Q: What does PET-MAD-S 1.6+D3(BJ) (machine-learned potential) give for Sn3HfO8 (tin hafnium oxide) (P-4m2) (external pressure of 2.5 GPa)?
A: The lowest Γ-point phonon frequency excluding acoustic modes (imaginary reported as negative) is 34.77 1/cm.

Task: estimate the HSE06 result for Pd4CuGaAs (palladium copper gallium arsenide) (P4/mmm).
Answer: theoretical bandgap 0.0 eV

Q: What does rev-vdW-DF2 give for intermetallic HfRuRhGa (F-43m) (biaxially strained by +4.5% in the (001) plane)?
A: The near-Fermi-level density of states (DOS, window half-width ≈ 0.2 eV) is 0.209 states/eV per atom, the Fermi velocity averaged over the Fermi surface is 3.699 10⁵ m/s, the strain energy is 64.25 meV/atom and the average in-plane stress (tensile positive) is 14.38 GPa.

Task: estimate the PET-OMAD-S (machine-learned potential) result for intermetallic La4Hg3Ga (R-3m).
Answer: formation energy from the elements -0.7 eV per atom

Q: What does SevenNet-0 (machine-learned potential) give for V4ZnInN2 (P-6m2)?
A: The formation energy from the elements is -0.6 eV per atom.

Task: estimate the LDA result for ordered Si0.5Sn0.5 (P63mc).
Answer: cell volume per atom 26 Å^3/atom

Q: What does LDA give for TiVPd2Si4 (titanium vanadium palladium silicide) (P4/mmm)?
A: The cell volume per atom is 13 Å^3/atom.

Q: What does MACE-MPA-0 (machine-learned potential) give for ScNbO4 (scandium orthoniobate) (C2/m) (biaxially strained by +0.8% in the (001) plane)?
A: The lowest Γ-point phonon frequency excluding acoustic modes (imaginary reported as negative) is 70.59 1/cm.

Task: estimate the r2SCAN result for CaMg2Al2N4 (Cm).
Answer: a-axis length 11.29 Å, cell parameter along the b axis 3.264 Å, lattice constant c 8.027 Å, mass per unit volume 3.067 g/cm3, average nearest-neighbor distance ⟨d_NN⟩ 1.994 Å and β (conventional cell) 133.3 °

Q: What does r2SCAN give for EuGe2-type barium silicide (ε_[11-20] = -1.6%, uniaxial)?
A: The mean lateral strain ε_lat is 0.439 %.

Q: What does PBEsol+D3 give for In3AlS6 (R3)?
A: The theoretical minimum direct energy gap is 1.276 eV.

Q: What does HSE06+BSE give for SiO2 (silicon(IV) oxide) (Pna21)?
A: The binding energy E_b of the lowest-energy direct exciton is 1.417 eV and the refractive index n at 589 nm with electron-hole interaction is 1.564.
Experimentally, SiO2 (amorphous) has a refractive index of 1.458 (fibre core). Experimentally, SiO2 (α-quartz, P3121) has an exciton binding energy of 0.6 eV (single crystal, approximate, absorption edge minus first exciton peak).

Task: estimate the PET-OMAD-S (machine-learned potential) result for ordered In0.5Al1.5NAs (P3m1).
Answer: bulk modulus 94 GPa

Q: What does PET-OMat-S (machine-learned potential) give for MgZn2S2Te (P3m1)?
A: The formation energy from the elements is -0.9 eV per atom.

Q: What does PBEsol give for ordered CsNa0.5Li0.5ZnO2 (Cm)?
A: The static dielectric constant κ is 13.

Q: What does r2SCAN give for La2Rh4FeNiB2 (I4/mmm)?
A: The mass per unit volume is 9.100 g/cm3, the average nearest-neighbor distance ⟨d_NN⟩ is 2.268 Å, the a-axis length is 6.044 Å, the lattice constant c is 8.248 Å and the ⟨d_NN⟩ (Fe site, 2-fold coordination) is 2.087 Å.

Task: estimate the r2SCAN result for ScNbSe4 (P2/c).
Answer: cell volume per atom 24 Å^3/atom

Task: estimate the PBEsol result for ordered InP0.4As0.6 (C2).
Answer: cell volume per atom 27 Å^3/atom

Task: estimate the LDA result for InGa5As6 (indium gallium arsenide) (P3m1) (remark: doubtful: it includes the strain energy of another functional's geometry).
Answer: formation energy from the elements -0.3 eV per atom

Task: estimate the rev-vdW-DF2 result for Sn2PbSi (tin lead silicide) (C2).
Answer: theoretical bandgap 0.0 eV

Task: estimate the r2SCAN+D3(BJ) result for cinnabar (mercury(II) sulfide) (P3221) (biaxially strained by +1.6% in the (11-20) plane).
Answer: cell volume per atom 25 Å^3/atom
Measurements on unstrained HgS (P3221) find a volume of 23.55 Å³/atom (diffraction).

Task: estimate the HSE06 result for Ba2HfS2Se2 (I4/mmm) (biaxially strained by +2.4% in the (001) plane).
Answer: cell volume per atom 30 Å^3/atom

Q: What does PBEsol give for intermetallic BaLaAg2Zn2 (P-3m1)?
A: The resistivity–mean free path product in the basal plane is 12.40 10⁻¹⁶ Ω m², the bulk resistivity × MFP, c direction is 37.62 10⁻¹⁶ Ω m², the ν_H is 0.360, the longitudinal sound speed in the polycrystalline material is 3.085 km/s, the transverse acoustic velocity v_T in polycrystalline form is 1.441 km/s and the Debye temperature from elastic wave velocities is 164.9 K.

Task: estimate the r2SCAN result for intermetallic ScTi3 (Cmcm).
Answer: resistivity ρ at 300 K 50 μΩ·cm

Task: estimate the OFR2 result for Ba2CaTaO6 (barium calcium tantalum oxide) (C2/m).
Answer: cell volume per atom 15 Å^3/atom

Q: What does MACE-MPA-0+D3(BJ) (machine-learned potential) give for HfSeH2 (R-3m) (-3% biaxial strain in the (0001) plane, other dimensions held)?
A: The strain energy is 21.19 meV/atom and the average in-plane stress (tensile positive) is -9.732 GPa.

Task: estimate the HSE06 result for ordered Sr0.25Ca0.75S (P4/mmm) (ε_[110] = +0.75%, uniaxial).
Answer: cell volume per atom 24 Å^3/atom

Task: estimate the PBEsol result for BeCd3S4 (beryllium cadmium sulfide) (P-43m).
Answer: average electronic part of the relative permittivity 6.146, isotropically averaged refractive index n(λ → ∞) 2.479 and extraordinary minus ordinary refractive index 0.000

Task: estimate the rVV10 result for Ni2GeO6 (C2/m).
Answer: formation energy from the elements -1.1 eV per atom

Task: estimate the rSCAN result for ordered ReSTe0.75Se0.25 (R3m) (biaxially strained by +0.5% in the (0001) plane) (remark: doubtful: the gap is so narrow that the bands may be crossed or inverted).
Answer: theoretical minimum direct energy gap 0.633 eV

Q: What does HISS give for MgTiCuZn (F-43m) (remark: without LO-TO splitting)?
A: The top zone-centre optical mode is 292 1/cm.

Task: estimate the PET-MAD-S 1.6 (machine-learned potential) result for TaVGe2Si2 (Amm2) (remark: without LO-TO splitting).
Answer: top zone-centre optical mode 317 1/cm